Calculated properties

Calculations on Zr4O5N2 (space group Cc) (temperature: 300) with Boltzmann equation in PET-MAD, on a structure that the potential relaxed and DFT didn't yield an orientationally averaged κ_ph at T = 300 K from the BTE with MLIP force constants of 7.21 W/m·K, a lattice thermal conductivity along the most conductive direction at 300 K from the Boltzmann transport equation with a machine-learned potential of 8.02 W/m·K, a lowest directional lattice thermal conductivity at 300 K from the Boltzmann transport equation with a machine-learning interatomic potential of 6.68 W/m·K, a highest-to-lowest directional ratio of lattice thermal conductivity κ_l at 300 K obtained by solving the BTE with a machine learning potential (MLP) of 1.20, an average lattice thermal conductivity without isotope scattering at 300 K from the Boltzmann transport equation with a machine-learned interatomic potential of 7.24 W/m·K and an average phonon linewidth-to-frequency ratio at 300 K from the Boltzmann transport equation with a machine-learned interatomic potential of 2.31 %.
With r²SCAN+U+rVV10, we obtain for NbZrMnK5O5F6 (space group P-42_1m) a bulk elastic modulus of 84 GPa.
Calculations on HfNbRe2 intermetallic (space group Fm-3m) with r²SCAN+rVV10 yield a bulk elastic modulus of 254 GPa.
With r²SCAN+U, we obtain for copper tantalum oxide (Cu3Ta7O19) (space group P-1) a net magnetization of 0.00 μ_B/atom.
Calculations on Cd2TeS (space group I-42d) with DFT-r2SCAN yield a shear modulus G of 16 GPa and a Young modulus of 42 GPa.
Calculations on lithium zirconium nitride (Li2ZrN2) (space group P-3m1) with DFT-r2SCAN yield a net magnetization of 0.00 μ_B/atom.
With DFT-HSE06, we obtain for AgLiSb2Se4 (space group P2_1/m) a calculated smallest direct gap of 1.70 eV.
Calculations on Mn2NTe (space group Cmcm) with DFT-r2SCAN yield a crystallographic density D_x of 5.66 g/cm3, a formation energy with respect to competing phases of 89 meV/atom, an E_coh of 3.89 eV/atom and a DOS(E_F) of 0.30 per eV per atom.
Calculations on indium gallium selenide (InGa3Se4) (space group Pnma) with r²SCAN+rVV10 yield an E_form of -0.65 eV/atom.
Calculations on In2(PO4)F (space group Pna21) with DFT-HSE06 yield a V/N of 15.7 A^3/atom.
Calculations on the (331) surface of pyrochlore TaTlO3 with DFT-r2SCAN (remark: perhaps lowered by a distortion) yield a surface energy γ of 0.90 J/m2.
Calculations on Cs2SeO3 (space group P-3m1) with DD-RSH-CAM with spin-orbit coupling yield a calculated VBM–CBM gap of 7.65 eV.
With DFT-r2SCAN, we obtain for the (331) surface of LiLaMg2 (space group F-43m) a surface energy γ of 0.86 J/m2.
Calculations on B3 BeS with DFT-r2SCAN yield an E_form of -1.23 eV/atom. In experiments on BeS (F-43m), the formation enthalpy is -233 kJ/mol, or -1.21 eV/atom (298 K, thermochemical tables).
Calculations on Zr2Ga intermetallic (space group I4/mcm) with DFT-r2SCAN yield a V/N of 20.3 A^3/atom. When it is measured, the volume is 20.39 Å³/atom (diffraction).
Calculations on Ge3SeS5 (space group P31m) with r²SCAN+rVV10 yield an E_form of -0.26 eV/atom.